DFT results

optB88-vdW predicts that CdO<sub>2</sub>Sn (P4/nmm) (under an applied pressure of 1 GPa) has a V/N of 17 Å3/atom.
DFT (PBEsol) predicts that rock-salt BrLi has a V/N of 20 Å3/atom. In the lab, it shows a volume of 20.81 Å³/atom (diffraction).
PET-OMAD-S+D3(BJ) (machine-learned potential) predicts that zinc-blende GaAs (F-43m) has a V/N of 22 Å3/atom. In experiments on it, the volume is 22.59 Å³/atom (diffraction).
DFT (PBE) gives ZrTaSi4 (F222) (+3% uniaxial strain along [001]) a V/N of 16 Å3/atom.
DFT (PBE) gives Al<sub>16</sub>Mn<sub>7</sub>Y<sub>6</sub> (I4/mmm) a V/N of 18 Å3/atom.
PW91 gives Ga<sub>3</sub>O<sub>6</sub>Sc (Cm) a V/N of 12 Å3/atom.
DFT (PBEsol) predicts that AlGaSb<sub>3</sub>Tl (P3m1) has a V/N of 31 Å3/atom.
DFT (PBEsol) predicts that AgLaO<sub>2</sub> (R-3m) has a V/N of 19 Å3/atom.